Simulation summary

At the MS1 level, NiPtGe (space group F-43m) shows a volume per atom of 14.7 Å³ per atom. At the HSE06 level, Ba4In5GaSi2 (space group Imm2) shows a calculated Eg of 0.00 eV. According to r2SCAN, TiCu2 (space group P4/nmm) has a crystal density of 7.293 g/cm3, a ⟨dNN⟩ of 2.545 Å, a cell parameter a of 3.047 Å, a c lattice constant of 8.579 Å and an average nearest-neighbor distance at the 12-coordinate Cu site of 2.654 Å. At the HSEsol level, Na3PS4 (sodium thiophosphate) (space group Pmn2_1) shows a calculated Eg of 3.91 eV. As measured, Na3PS4 (P-421c) has a band gap of 4.05 eV (powder, UV-vis diffuse reflectance).